DFT results

compound	symmetry	system	observed	theory	remark	result
Br$_3$ClI$_2$Rb$_2$Zr	No. 42	-	-	r²SCAN+rVV10+SOC	-	volume per atom 35.6 A^3/atom
CdMgO$_2$	No. 59	-	-	PET-MAD-S 1.6 (machine-learned potential)	without LO-TO splitting	highest Γ-point phonon frequency 521 cm^-1
As$_4$Mg$_3$Na$_2$Rb$_2$Zn	No. 42	-	-	HSE06	-	mixing energy relative to RbNaMg$_2$As$_2$ and RbNaZn$_2$As$_2$ in the P4mm structure -0.896 meV/atom
GaNi$_2$Zn	No. 194	-	-	MACE-MPA-0 (machine-learned potential)	-	B$_0$ 124 GPa
AgIn2GaF6	P-3m1	-	-	PBEsol	-	lowest q = 0 optical phonon frequency ν$_{opt}$ (minus sign if imaginary) 24.44 cm^-1; orientationally averaged electronic relative permittivity ε$_r$,∞ 3.322; long-wavelength index of refraction (isotropic average) 1.823; Δn (n$_e$ − n$_o$) -0.107
BeSe$_3$Zn$_2$	No. 156	-	-	HSE06	-	formation energy -0.85 eV atom⁻¹
SSe$_3$Zn$_4$	No. 121	+2% uniaxial strain along [001]	-	r2SCAN	-	average strain perpendicular to the loading direction -0.725 %
chalcopyrite AgAlTe$_2$	-	-	-	PBEsol	-	lowest q = 0 optical phonon frequency ν$_{opt}$ (minus sign if imaginary) 31.77 cm^-1
AlGa$_2$InP$_4$	No. 25	-	-	SCAN	-	formation energy -0.48 eV atom⁻¹
In5AlN6	R3	-	-	GFN1-xTB (tight binding)	-	lowest q = 0 optical phonon frequency ν$_{opt}$ (minus sign if imaginary) 69.14 cm^-1
BeS$_5$Zn$_4$	No. 119	-	-	BEEF-vdW	-	orientationally averaged effective hole mass (harmonic average) 0.443 m0; G$_{VRH}$ 37.37 GPa; E$_{VRH}$ 95.74 GPa; single-crystal elastic constant C11 129.6 GPa; single-crystal elastic constant C12 30.34 GPa
CdHgMg$_2$S$_3$Se	No. 6	-	-	r2SCAN	without LO-TO splitting	highest Γ-point phonon frequency 344 cm^-1
BaCaZn2Ge2	P-3m1	-	-	r2SCAN	-	lowest q = 0 optical phonon frequency ν$_{opt}$ (minus sign if imaginary) 75.18 cm^-1
AsRhTi	No. 216	-	-	PBEsol	without LO-TO splitting	highest Γ-point phonon frequency 257 cm^-1
Li4IrCu	I422	-	-	HSE12s	-	electronic density of states near the Fermi level (within about 0.2 eV) 0.191 states/eV per atom
HfPtTi2S8	P3m1	-	-	HSE06	-	calculated minimum direct band gap 1.169 eV
HgMg$_3$Se$_8$Zn$_4$	No. 156	-	-	r2SCAN	-	electron effective mass m* 0.14 m0
TiRu5	Cmmm	-	-	MACE-MPA-0 (machine-learned potential)	-	lowest q = 0 optical phonon frequency ν$_{opt}$ (minus sign if imaginary) 70.10 cm^-1
Cd$_6$S$_3$SeTe$_2$	No. 5	-	-	revTPSS	-	calculated minimum direct band gap 0.690 eV
MgMoN2	P63/mmc	-1% uniaxial strain along [0001]	unstrained MgMoN2 (P63/mmc): volume 9.68 Å³/atom (298 K, diffraction)	r²SCAN+SOC	-	volume per atom 9.6 A^3/atom
Cl$_2$HgSb$_2$Se$_2$	No. 12	+1.6% biaxial strain in the (001) plane	-	r2SCAN	doubtful	orientationally averaged electronic relative permittivity ε$_r$,∞ 7.841; long-wavelength index of refraction (isotropic average) 2.800
LuO$_2$Rb	No. 194	-	-	B3LYP	-	calculated band-gap energy 5.54 eV
Cd4SeTe3	P-4m2	-	-	TASK	-	calculated band-gap energy 1.81 eV
Br$_2$Cl$_4$Cs$_2$Hf	No. 139	-	-	AM05	doubtful	orientationally averaged effective hole mass (harmonic average) 1.575 m0
MoPt$_4$	No. 87	-	-	PBEsol	-	lowest q = 0 optical phonon frequency ν$_{opt}$ (minus sign if imaginary) 118.8 cm^-1; phonon-limited in-plane resistivity ρ$_{ab}$ at 300 K 23.35 μΩ·cm; e-ph resistivity at 300 K (I ∥ c) 23.84 μΩ·cm; dimensionless electron–phonon coupling λ$_{el}$-ph 0.301; electron mean free path at 300 K 5.556 nm
AsSc$_2$	No. 189	-	-	r2SCAN	-	formation energy -1.10 eV atom⁻¹
CuZr2Sb3	P-4m2	-	volume 22.51 Å³/atom (diffraction)	PET-OMat-S (machine-learned potential)	-	volume per atom 22.2 A^3/atom
BiHfTi$_2$	No. 123	-	-	PBEsol	without LO-TO splitting	highest Γ-point phonon frequency 217 cm^-1
Ge$_5$P$_8$Si	No. 9	-	-	r2SCAN	doubtful	orientationally averaged effective hole mass (harmonic average) 0.625 m0
BaCuSn	P63/mmc	-	-	r2SCAN	without LO-TO splitting	highest Γ-point phonon frequency 175 cm^-1
AlBN$_2$	No. 26	-0.5% biaxial strain in the (001) plane	-	r2SCAN	-	maximum distance from B to its first-shell neighbors 1.677 Å; lattice strain Δd/d$_0$ of the (001) planes 0.260 %
AgGaGeO$_4$	No. 82	-	-	PET-OMAD-S (machine-learned potential)	-	B$_0$ 72 GPa